Simulation summary

crystal; symmetry; system; functional; remark; result; lab value
MgZnO2; R-3m; Ag substituting for Zn, 1 in 7; DFT (LDA); -; "computed widest band gap in the vicinity of the Fermi level 1.661 eV; computed electronic gap between occupied and empty levels 0.000 eV"; MgZnO2 (alloy, P63mc): band gap = 4.5 eV (film)
MgMnF4; Cmmm; neutral F vacancy (next to 1 Mg and 2 Mn), 24-atom cell; DFT-PBE; -; "average outward displacement of the defect's nearest neighbors -0.093 angstrom; greatest distance moved by any host atom 0.169 angstrom"; -
ZrTiO4; C2/m; (100) surface, 5.2 Å film; rigid-ion Morse (force field); doubtful; specific surface energy 1.30 J m-2; -
Pb4CdSTe4; R3m; (11-20) surface, 6.6 Å film; DFT-PBEsol; -; specific surface energy 0.44 J m-2; -
WS2; -; antimony substitutional on sulfur in a sheet, at an equibiaxial in-plane strain of -2%, 1 of every 24 replaced; revPBE; doubtful; work function φ 5.31 eV; -
Cd2SSe; P3m1; (11-20) surface, 6.3 Å film; DFT-PBEsol; -; ionization potential (IP) 5.94 eV; -
tetragonal BiCdCaF; P4/nmm, No. 129; tin substitutional on bismuth, sublattice concentration 1/8; DFT-r2SCAN; -; electronic density of states near the Fermi level (within about 0.4 eV) 0.116 states/eV per atom; -
hexagonal ordered WS0.5Se1.5; P-6m2, No. 187; neutral selenium on the sulfur site, 36-atom cell, μ_i = μ_i(pure element); PBE+D3(BJ); -; defect formation enthalpy ΔH_f 0.52 eV; -
trigonal NbHfN2; P3m1, No. 156; -; DFT (LDA); -; electronic density of states near the Fermi level (within about 0.4 eV) 0.359 states/eV per atom; -
rock-salt PbSe; Fm-3m; neutral Se vacancy, 32-atom cell, Se-rich; rev-vdW-DF2; doubtful; defect formation enthalpy ΔH_f 2.27 eV; -
ZnCd3S4; P-43m; -; DFT-PBEsol; -; incompressibility 65 GPa; -
Mg3As2; Pn-3m; -; DFT-PBEsol; -; cell volume per atom 23.4 A^3/atom; volume = 22.70 Å³/atom (diffraction)
trigonal AlIn2N2P; P3m1, No. 156; selenium substitutional on phosphorus (next to 3 Al and 1 In), sublattice concentration 1/6; DFT (LDA); -; electronic density of states near the Fermi level (within about 0.4 eV) 0.091 states/eV per atom; -
orthorhombic Mo3NbTaTi; Cmm2, No. 35; (010) facet, thickness t = 9.1 Å; DFT (LDA); -; computed band-gap energy 0.00 eV; -
tetragonal AuPd; P4/nmm, No. 129; (100) facet, thickness t = 7.2 Å; DFT (LDA); -; work function φ 5.38 eV; -
trigonal Al2W3Ti3C4; P-3m1, No. 164; -; DFT-r2SCAN; doubtful: it includes the strain energy of another functional's geometry; formation energy per atom -0.41 eV/atom; -
orthorhombic NbTaZr2N4; Pmm2, No. 25; titanium substitutional on niobium, sublattice concentration 1/4; DFT-r2SCAN; -; ΔE_sub -0.87 eV; -
trigonal NbSi5C6; P3m1, No. 156; -; DFT-PBE; -; electronic density of states near the Fermi level (within about 0.4 eV) 0.199 states/eV per atom; -
Si2N2O; Cmc21; (110) surface, 14.1 Å film; DFT-PBEsol; -; computed band-gap energy 3.72 eV; -
cubic ReSTe; F-43m, No. 216; (001) facet, thickness t = 15.1 Å; DFT-PBEsol; -; "mean nearest-neighbour (NN) spacing 2.461 angstrom; distance between the top and bottom atomic planes of the slab 13.19 angstrom; shortest interatomic contact 2.269 angstrom"; -
trigonal ordered In0.5Ga0.5N; P3m1, No. 156; (11-20) facet, thickness t = 5.0 Å; DFT (LDA); -; "mean nearest-neighbour (NN) spacing 1.919 angstrom; distance between the top and bottom atomic planes of the slab 3.545 angstrom; shortest interatomic contact 1.829 angstrom"; -
trigonal VAlC2; P3m1, No. 156; (11-20) facet, thickness t = 8.5 Å; rev-vdW-DF2; doubtful: the gap is so narrow that the bands may be crossed or inverted; computed band-gap energy 0.12 eV; -
rhombohedral Al2MgS2Se2; R-3m, No. 166; copper substitutional on magnesium, at a (0001) biaxial strain of -2.4% (ordered structure's axes), site fraction 1/4; PBE+D3; doubtful; "total magnetization of the cell 1 μB; largest local magnetic moment (spin contribution) 0.366 μB"; -
tetragonal ScYN2; P4/mmm, No. 123; -; PET-OMat-S (machine-learned potential); -; formation energy per atom -1.80 eV/atom; -
trigonal Ga4TeSeS2; P3m1, No. 156; antimony substitutional on tellurium, sublattice concentration 1/4; PBE+D3(BJ); -; "lattice constant a 3.743 angstrom; c lattice constant 15.91 angstrom; mean dopant-site bond length (CN = 3) 2.644 angstrom; relative variation of the volume per atom -0.854 %"; -
orthorhombic Cr3B4; Immm, No. 71; (100) facet, thickness t = 5.8 Å; DFT-PBE; doubtful; electronic density of states near the Fermi level (within about 0.2 eV) 0.802 states/eV per atom; -
monoclinic ZnLi2GeO4; C2/m, No. 12; (010) facet, thickness t = 4.4 Å; MACE-MPA-0 (machine-learned potential); -; specific surface energy 1.18 J m-2; -
hexagonal W2NbCN2; P-6m2, No. 187; -; PET-MAD-S 1.6 (machine-learned potential); -; lowest zone-center optical phonon frequency (negative if imaginary) 119.7 1/cm; -
tetragonal ordered NiS0.5Se0.5; P4mm, No. 99; 2D form, 2L; rev-vdW-DF2; doubtful; work function φ 4.75 eV; -
monoclinic MoW3Se4Te4; Pm, No. 6; neutral molybdenum on the tungsten site (next to 2 Se, 4 Te and 2 W), 24-atom cell, μ_i = μ_i(pure element); MACE-MPA-0 (machine-learned potential); doubtful: it includes the strain energy of another functional's geometry; defect formation enthalpy ΔH_f -0.43 eV; -
rhombohedral Ni2HfSrSb2; R3m, No. 160; neutral vacant strontium site, supercell of 24 atoms; DFT-PBEsol; -; electronic density of states near the Fermi level (within about 0.4 eV) 0.258 states/eV per atom; -
FeB-type HfSi; Pnma; (100) surface, 13.7 Å film; SevenNet-l3i5 (machine-learned potential); -; specific surface energy 2.25 J m-2; -